{"formula": "PtAgMo", "sg": "Cmmm", "xc": "PET-OMat-S (machine-learned potential)", "GH [GPa]": 58.97, "E_Hill [GPa]": 157.6, "polycrystalline Poisson's ratio ν (Hill average)": 0.336, "vL (polycrystal) [km/s]": 4.183, "polycrystalline transverse sound velocity [km/s]": 2.077, "θD from elastic constants [K]": 274.5}
{"formula": "Pb4Ge7C5", "sg": "Pm", "case": "at 10 GPa", "xc": "PBEsol", "volume [Å³/atom]": 16.9}
{"formula": "Pd5MnCo6Fe4", "sg": "P-1", "xc": "BEEF-vdW", "magnetization M [Bohr magnetons per atom]": 1.62}
{"formula": "YNiAl4Ge2", "sg": "R-3m", "xc": "LDA", "near-Fermi-level density of states (DOS, window half-width ≈ 0.2 eV) [states/eV per atom]": 0.210}
{"formula": "Al9CoRuTa", "sg": "R3", "xc": "PET-OMat-S (machine-learned potential)", "min. optical phonon freq. at Γ (imag. as negative) [cm^-1]": 111.6}
{"formula": "AlGaSe3", "sg": "Cmc2_1", "case": "-1% uniaxial strain along [001]", "xc": "DD-RSH-CAM", "calculated energy band gap [eV]": 2.09}
{"formula": "orthorhombic SnAg3", "experimental value": "volume 18.49 Å³/atom (diffraction)", "xc": "PBEsol", "volume [Å³/atom]": 18.2}
{"formula": "C5H4P2O3Se2", "sg": "P-1", "case": "at 2 GPa", "xc": "LDA", "remark": "doubtful", "electron effective mass [m_e]": 2.05}
{"formula": "Zn5MgS6", "sg": "C222", "xc": "M05", "calculated direct gap Eg,dir [eV]": 4.461, "median optical transition energy [eV]": 8.598}
{"formula": "Pb4GeSi7", "sg": "P3m1", "case": "at 8 GPa", "xc": "r2SCAN", "near-Fermi-level density of states (DOS, window half-width ≈ 0.4 eV) [states/eV per atom]": 0.253}
{"formula": "Au6Sr2Ge", "sg": "Fm-3m", "xc": "r2SCAN", "formation enthalpy [eV atom⁻¹]": -0.53}
{"formula": "CdCu2SiS2Te2", "sg": "C2", "xc": "LAK", "calculated direct gap Eg,dir [eV]": 1.218}
{"formula": "Pd5Eu", "sg": "P6/mmm", "case": "+1% biaxial strain in the (0001) plane, other dimensions held", "xc": "PBEsol", "calculated energy band gap [eV]": 0.00}
{"formula": "SnTiZrPb3O9", "sg": "Cm", "case": "-1% biaxial strain in the (010) plane", "xc": "r2SCAN", "volume [Å³/atom]": 13.5}
{"formula": "InLa6Se8", "sg": "Fm-3m", "xc": "r2SCAN", "K0 [GPa]": 60}
{"formula": "BaLaFeTaO6", "sg": "I-4", "xc": "MACE-MPA-0 (machine-learned potential)", "volume [Å³/atom]": 14.0}